Computed values

According to PBEsol, the (11$\bar{2}$0) face of trigonal In$_2$GaTe$_2$Se (#156) (6.3 Å film) has a density of states within about 0.2 eV of the Fermi level of 0.181 states/eV per atom. At the PBEsol level, rutile CrO$_2$ shows a volume of 9 Å³/atom. Measurements on it find a volume of 9.50 Å³/atom (diffraction). According to HSE06@PBE, monoclinic ordered Ta$_{0.25}$Nb$_{0.75}$NO (#8) has a theoretical band gap of 3.1 eV. At the PBE level, the (11-20) surface of Nb3CN2 (P-6m2) (4.5 Å film) shows a work function of 3.8 eV. According to AM05, the point defect N$_{\mathrm{O}}$ (3-fold site) in monoclinic BaBiO$_3$ (#12) (16.7% N) has a density of states within about 0.4 eV of the Fermi level of 0.242 states/eV per atom. According to PET-MAD-S 1.6 (machine-learned potential), rhombohedral KYS$_2$ (potassium yttrium sulfide) (#166) has a volume of 26 Å³/atom. Experimentally, it has a volume of 25.54 Å³/atom (293 K, diffraction). According to PBE, Sb substituting for Se in Li4PbSe2I2 (P4/mmm) (12.5% Sb) has a theoretical gap between filled and empty levels of 0.102 eV. According to PBEsol, the (11$\bar{2}$0) face of hexagonal Cr$_2$SbTe (#187) (4.0 Å film) has a net moment of 1.6 μB/atom. At the SevenNet-0 (machine-learned potential) level, monoclinic MgGeO$_3$ (#12) shows a bulk modulus of 114 GPa. Measurements on MgGeO3 (ilmenite, R-3) find a bulk modulus of 187 GPa (powder, isothermal, K' assumed 4, cubic anvil press XRD). At the PET-OMat-S (machine-learned potential) level, the point defect I$_{\mathrm{S}}$ (site 3 of 3) in monoclinic Al$_2$S$_3$ (aluminum sulfide) (#9) (1 in 18) shows a substitution energy of 1.3 eV. According to HSE06, a sheet of PdTa$_2$Se$_5$ (palladium tantalum selenide) (remark: doubtful: the step to a band edge, which was taken from another method's bands, may not hold here) has a theoretical gap between filled and empty levels of 0.000 eV. According to PBE, the (11-20) surface of GeSi3 (P3m1) (11.7 Å film, hydrogen-capped) has an electron affinity of 3.4 eV. According to LDA, a sheet of monoclinic AgP$_2$SbSe$_6$ (#5) (2 layers) has an electron affinity of 4.5 eV. According to PBE, the point defect Sn$_{\mathrm{In}}$ (site 2 of 2) in triclinic CuIn$_2$Al$_3$O$_8$ (copper indium aluminum oxide) (#1) (1 in 4) has a lattice constant a of 3.284 Å, a lattice constant b of 5.834 Å, a lattice constant c of 8.685 Å, a mean distance from the doped site to its 6 nearest neighbours of 2.152 Å and a change in volume per atom of 1.608 %. According to HSE06, orthorhombic ScPb$_2$NbO$_6$ (scandium lead niobium oxide) (#38) has a theoretical widest gap near the Fermi level of 3.890 eV and a theoretical gap between filled and empty levels of 3.890 eV. Experimentally, ScPb2NbO6 (alloy, Pm-3m) has a band gap of 3.2 eV (optical absorption edge). At the PBEsol level, cubic SnPb$_3$S$_4$ (tin lead sulfide) (#221) shows a shear modulus (Hill average) of 32.15 GPa, a Young's modulus (Hill average) of 81.90 GPa, a Poisson's ratio (Hill average) of 0.274, a longitudinal speed of sound in a polycrystal of 3.796 km/s, a transverse speed of sound in a polycrystal of 2.119 km/s and an elastic Debye temperature of 239.6 K. According to r2SCAN, Al4HfTiO10 (Amm2) has a theoretical widest gap near the Fermi level of 3.598 eV and a theoretical gap between filled and empty levels of 3.598 eV. At the r2SCAN level, the neutral point defect V$_{\mathrm{Sb}}$ (next to 1 Al and 3 In) in trigonal InGaAlSb$_3$ (indium gallium aluminum antimonide) (#156) (24-atom cell) (remark: doubtful: the moment doesn't fit the electron count, so bands are partly filled on this k-mesh) shows a theoretical gap between filled and empty levels of 0.000 eV. At the RPBE level, the (100) face of orthorhombic PtNiSi$_2$ (platinum nickel silicide) (#31) (3.5 Å film) shows a work function of 4.5 eV. According to PET-OMat-S (machine-learned potential), cubic VNiSi (vanadium nickel silicide) (#216) (remark: without LO-TO splitting) has a top optical phonon of 335 cm-1. According to r2SCAN, the point defect P$_{\mathrm{As}}$ in trigonal GaAs (gallium arsenide) (#156) (1 in 18) has a substitution energy of -0.1 eV. At the HSE06@PBE level, the (11$\bar{2}$0) face of trigonal ordered GaP$_{0.5}$As$_{0.5}$ (#156) (7.8 Å film) shows an ionization energy of 5.7 eV. According to AM05, the neutral point defect Ga$_{\mathrm{i}}$ in rhombohedral ordered Ga$_{0.5}$Al$_{0.5}$P (#160) (28-atom cell, from the pure elements) (remark: doubtful: it includes the strain energy of another functional's geometry) has a defect formation energy of 3.3 eV. At the PBE level, the point defect Pd$_{\mathrm{Ru}}$ in orthorhombic Ru$_2$Pt intermetallic (#71) (1 in 18) shows a density of states within about 0.4 eV of the Fermi level of 0.980 states/eV per atom.